First-principles data

* GaSb in P4/mmm: MACE-MPA-0 (machine-learned potential) (remark: without LO-TO splitting) ω_max(Γ) 103 cm-1 [expt.: GaSb (F-43m): highest zone-centre phonon 226 cm⁻¹ (by Raman scattering, on a bulk sample)]
* zinc-blende AlAs in F-43m, -1% biaxial strain in the (001) plane: DFT (PBEsol) directionally averaged hole effective mass (harmonic mean) 0.221 m0, elastic strain energy 1.568 meV/atom, ⟨σ_∥⟩ (tension positive) -1.084 GPa